Simulation summary

| Compound | Space group | Case | Method | Result | experimental value |
|---|---|---|---|---|---|
| tetragonal NbNi₃ | No. 139 | at 6 GPa | DFT-PBEsol | DOS within ~0.2 eV of EF 0.403 states/eV per atom; average vF 4.153 10⁵ m/s | - |
| rhombohedral SnSi₁₃ | No. 146 | - | DFT (LDA) | hole effective mass (harmonic mean over directions) 0.220 m₀ | - |
| tetragonal HfSnO₄ | No. 113 | - | DFT-PBE | average volume per atom 12.7 Å^3/atom | - |
| 27R-SiC | - | ε_[112̄0] = +0.8%, uniaxial | DFT-PBEsol | average volume per atom 10.4 Å^3/atom | unstrained SiC (27-layer polytype, R3m): volume = 10.34 Å³/atom (diffraction) |
| trigonal Hf₂VN₃ | No. 164 | +1.2% isotropic strain within the (112̄0) plane | DFT-r2SCAN | DOS within ~0.4 eV of EF 0.437 states/eV per atom; energy relative to the unstrained structure 3.219 meV/atom; mean in-plane normal stress in the tension-positive convention 4.098 GPa | - |
| tetragonal Hf₂ZrNb₂N₅ | No. 107 | - | PET-MAD-S 1.6 (machine-learned potential) | G_Hill 106.1 GPa; modulus of elasticity (Hill average) 276.6 GPa; C11 406.6 GPa; C12 218.5 GPa; C13 98.96 GPa; C33 472.7 GPa | - |
| monoclinic BeHgZn₂Te₄ | No. 5 | +0.8% isotropic strain within the (001) plane | PBE+D3(BJ) | hole effective mass (harmonic mean over directions) 0.193 m₀; energy relative to the unstrained structure 1.141 meV/atom; mean in-plane normal stress in the tension-positive convention 0.768 GPa | - |
| monoclinic In₂GaAlN₄ | No. 7 | -0.8% isotropic strain within the (001) plane | DFT-PBEsol | unit-cell edge length a 5.672 Å; cell parameter along the b axis 6.631 Å; cell length c 5.734 Å; D_calc 6.198 g/cm3; average nearest-neighbor distance 1.966 Å; min. N–1NN distance 1.890 Å | - |
| orthorhombic PrFeGe₄ | No. 51 | - | DFT-PBE | ΔEf -0.26 eV per atom | - |
| wurtzite SiGe | No. 186 | at 4 GPa | DFT (LDA) | calculated minimum vertical band gap 0.565 eV | - |
| TiW | Cmmm | - | vdW-DF-cx | DOS within ~0.2 eV of EF 1.417 states/eV per atom; average vF 3.994 10⁵ m/s | - |
| WMoTe4 | P-6m2 | - | rev-vdW-DF2 | average volume per atom 25.4 Å^3/atom | - |
| trigonal In₂Ga₃AlSb₆ | No. 156 | - | PET-MAD-S 1.6 (machine-learned potential) | bulk modulus B0 46 GPa | - |
| FeB2 | P6/mmm | +1.2% uniaxial strain along [0001] | DFT-PBEsol | average volume per atom 7.1 Å^3/atom | unstrained FeB2 (P6/mmm): volume = 8.12 Å³/atom (diffraction) |
| CaPbF4 | P4/mmm | - | PET-MAD-S 1.6 (machine-learned potential) | lowest zone-centre optic mode frequency (negative when imaginary) 98.96 cm^-1 | - |
| NiCoSi2 | P4/mmm | - | DFT-PBEsol | D_calc 6.767 g/cm3; average nearest-neighbor distance 2.393 Å; unit-cell edge length a 2.774 Å; cell length c 5.541 Å; average of the 14 shortest interatomic distances from the Ni site 2.570 Å | - |